Formula & Space group & Case & Method & Remark & Result & expt. \\
\hline
MoReSe$_{4}$ & #187 & - & PBE+D3(BJ) & - & theoretical density 8.499 g cm⁻³; mean nearest-neighbour distance 2.527 Å; unit-cell edge length a 3.271 Å; c 12.61 Å; mean Se-site bond distance (CN = 3) 2.527 Å & - \\
ordered In$_{0.5}$Ga$_{0.5}$Sb & #156 & - & CHGNet 0.3.0 (machine-learned potential) & - & atomic volume 33.2 A^3/atom & - \\
wurtzite MgO & P63mc & - & rigid-ion Morse (force field) & - & softest optical mode frequency at q = 0 (negative if unstable) 160.1 1/cm & - \\
monoclinic HfO$_{2}$ & #14 & biaxially strained by -1% in the (100) plane & DFT-PBEsol & - & CBM effective mass 1.36 m_e & - \\
GeTiO3 & Pm-3m & - & DFT-PBEsol & doubtful & CBM effective mass 0.27 m_e & - \\
B1 KI & - & - & WC & - & directionally averaged hole effective mass (harmonic mean) 0.996 m_e & - \\
Ge$_{3}$C & #156 & - & DFT-r2SCAN & - & unit-cell edge length a 3.604 Å; c 6.085 Å; theoretical density 5.577 g cm⁻³; mean nearest-neighbour distance 2.126 Å & - \\
In$_{2}$GaSb$_{3}$ & #119 & biaxially strained by +2% in the (001) plane & PET-OMat-S (machine-learned potential) & - & strain energy E$_{s}$ 4.227 meV/atom; average in-plane stress (tensile positive) 1.007 GPa & - \\
Ga$_{6}$NP$_{2}$As$_{3}$ & #156 & - & DFT (LDA) & - & calculated energy gap 0.00 eV & - \\
Ag & #225 & - & DFT-r2SCAN & - & incompressibility 104 GPa & bulk modulus = 103.8 GPa (300 K, adiabatic) \\
LiMnO$_{2}$ & #70 & biaxially strained by -2.25% in the (001) plane & DFT-PBEsol & doubtful & CBM effective mass 1.75 m_e & - \\
HgZnSnS$_{4}$ & #82 & - & DFT-PBEsol & - & unit-cell edge length a 5.588 Å; c 10.64 Å; theoretical density 5.126 g cm⁻³; mean nearest-neighbour distance 2.372 Å; d$_{min}$(Sn–first shell) 2.418 Å; longest Sn bond length in the first coordination shell 2.418 Å & - \\